{"formula": "ordered CaMgGe0.5Si0.5", "sg": "P4mm", "xc": "r2SCAN with independent particles and G0W0's gap, where absorption reaches 1 per μm", "remark": "by direct transitions alone, 0.16 eV above the indirect gap", "photon energy at which the absorption coefficient reaches 1 μm⁻¹ [eV]": 0.78}
{"formula": "MoZnO4", "sg": "P2/c", "xc": "r2SCAN+rVV10", "remark": "without LO-TO splitting", "maximum zone-center phonon frequency (no LO-TO splitting) [1/cm]": 883, "observed": "highest zone-centre phonon = 878 cm⁻¹ (powder, FT-Raman)"}